## EuCuScTe3 in Cmcm
the Hubbard-I limit (on PBEsol, with multiplets scaled to measurement) results
f-ion valence in the Hubbard-I approximation: 2

## CaEu₂H₆ in P-6
the Hubbard-I limit (on PBEsol, with multiplets scaled to measurement) results
f-ion valence in the Hubbard-I approximation: 2

## UOs₂Si₂ in I4/mmm
the Hubbard-I limit (on PBEsol, with multiplets scaled as the lanthanides' are) results
f-ion valence in the Hubbard-I approximation: 4
VB → f electron transfer energy in the Hubbard-I limit: 0.6 eV

## TmMg₃ in P6₃/mmc
the Hubbard-I limit (on PBEsol, with multiplets scaled to measurement) results
f-ion valence in the Hubbard-I approximation: 3
VB → f electron transfer energy in the Hubbard-I limit: 1.2 eV

## EuBe3Al2O7 in R3m
the Hubbard-I limit (on PBEsol, with multiplets scaled to measurement) results
f-ion valence in the Hubbard-I approximation: 2

## Sm₃Hg₅ in Cmcm
the Hubbard-I limit (on PBEsol, with multiplets scaled to measurement) results
f-ion valence in the Hubbard-I approximation: 3
VB → f electron transfer energy in the Hubbard-I limit: 0.6 eV

## KSmPdO₃ in C2/m
the Hubbard-I limit (on PBEsol, with multiplets scaled to measurement) results
f-ion valence in the Hubbard-I approximation: 3
VB → f electron transfer energy in the Hubbard-I limit: 3.4 eV

## monoclinic Dy2O3 in C2/m
the Hubbard-I limit (on PBEsol, with multiplets scaled to measurement) results
f-ion valence in the Hubbard-I approximation: 3
VB → f electron transfer energy in the Hubbard-I limit: 5.8 eV

## neptunium diboride in P6/mmm
the Hubbard-I limit (on PBEsol, with multiplets scaled as the lanthanides' are) results
f-ion valence in the Hubbard-I approximation: 4
VB → f electron transfer energy in the Hubbard-I limit: 0.5 eV

## CmTa4C5 in C2/m
the Hubbard-I limit (on PBEsol, with multiplets scaled as the lanthanides' are) results
f-ion valence in the Hubbard-I approximation: 3
VB → f electron transfer energy in the Hubbard-I limit: 4.6 eV

## CeNiGeN in P4/nmm
the Hubbard-I limit (on PBEsol, with multiplets scaled to measurement) results
f-ion valence in the Hubbard-I approximation: 3
VB → f electron transfer energy in the Hubbard-I limit: 4.5 eV

## EuPtN in P4₂/mmc
the Hubbard-I limit (on PBEsol, with multiplets scaled to measurement) results
f-ion valence in the Hubbard-I approximation: 2

## Yb₂InGe₂ in P4/mbm
the Hubbard-I limit (on PBEsol, with multiplets scaled to measurement) results
f-ion valence in the Hubbard-I approximation: 3
VB → f electron transfer energy in the Hubbard-I limit: 0.0 eV

## TmAgTe₂ in P3m1
the Hubbard-I limit (on PBEsol, with multiplets scaled to measurement) results
f-ion valence in the Hubbard-I approximation: 3
VB → f electron transfer energy in the Hubbard-I limit: 1.9 eV

## EuBi(BO₃)₂ in R-3
the Hubbard-I limit (on PBEsol, with multiplets scaled to measurement) results
f-ion valence in the Hubbard-I approximation: 3
VB → f electron transfer energy in the Hubbard-I limit: 2.4 eV